rhombohedral BaBi2B2O7 [R32] by MS-PBEl => volume 14.9 Å³ per atom
CsRb2Br3F6 [C2/m] by mBEEF => mean electron effective mass 1.10 electron masses
trigonal HfNbVN3 [P312] by PBEsol => volume 10.4 Å³ per atom
cubic BaAlZn2 [Fm-3m] by MACE-MPA-0 (machine-learned potential) => volume 24.1 Å³ per atom
tetragonal zinc aluminum selenide [I-42m] by HSE06 => calculated band gap 3.09 eV [measured: ZnAl2Se4 (I-4): band gap 3.52 eV (at 13 K, by optical spectroscopy, on a single crystal)]
cubic Ti6PtIn [Pm-3] by PET-MAD-S 1.6 (machine-learned potential) => longitudinal speed of sound in a polycrystal 5.148 km/s, transverse speed of sound in a polycrystal 2.666 km/s, elastic Debye temperature 347.1 K
rhombohedral CdZn4S3Te2 [R3m], under an applied pressure of 1 GPa by r2SCAN+rVV10+SOC => volume 23.5 Å³ per atom
tetragonal Ba2CrNbSO5 [I4mm] by PBEsol+SOC (remark: not the ground state) => net magnetic moment 0.30 μB per atom
tetragonal ZrRu2Zn [P4/mmm] by HSE12s => elastic Debye temperature 402.5 K
Sr2CuInO3S [P4/nmm] by r2SCAN => volume 16.2 Å³ per atom
monoclinic PtZr2S3Te3 [Cm] by vdW-DF3-opt1 => volume 24.4 Å³ per atom
tetragonal NiAgCu2 [P4mm] by HSE12s+SOC => density of states within about 0.2 eV of the Fermi level 0.309 states/eV per atom, mean Fermi velocity 7.881 10⁵ m/s
rhombohedral Sr3Bi2Se6 [R-3m], uniaxial [1-100] strain of -1% by r2SCAN+D3(BJ) (remark: without LO-TO splitting) => highest zone-center phonon frequency 205 cm⁻¹
InAl5P6 [R3] by PBEsol+D3(BJ) => mean electron effective mass 0.33 electron masses
trigonal LuZr3In2 [P-3m1] by PET-OMat-S (machine-learned potential) => lowest optical phonon at the zone centre (negative if imaginary) 60.83 cm⁻¹
tetragonal LaCoAl5 [P4/mmm] by MACE-MPA-0 (machine-learned potential) => formation energy -0.39 eV per atom
wurtzite cadmium selenide [P63mc], (10-10) in-plane biaxial strain of -1% by HSE06 => lowest optical phonon at the zone centre (negative if imaginary) 35.43 cm⁻¹
tetragonal LaPdZnPb2 [I-4m2] by optB88-vdW => volume 25.9 Å³ per atom
rhombohedral InGa2BP4 [R3m] by r2SCAN+rVV10 => calculated smallest direct gap 0.331 eV
cubic TaNiSi [F-43m], under an applied pressure of 10 GPa by MACE-MPA-0 (machine-learned potential) (remark: without LO-TO splitting) => highest zone-center phonon frequency 337 cm⁻¹
hexagonal W3Mo2C5 [P-6m2] by LDA => density of states within about 0.2 eV of the Fermi level 0.183 states/eV per atom
tetragonal Ta2VAlN2 [P4/nmm] by PET-MAD-S 1.6 (machine-learned potential) => volume 11.8 Å³ per atom
hexagonal HfNbN2 [P-6m2], superlattice with a 1 + 1 repeat by r2SCAN => formation energy -1.54 eV per atom
monoclinic Lu10PN [P2/m] by PET-OMAD-S (machine-learned potential) => volume 24.5 Å³ per atom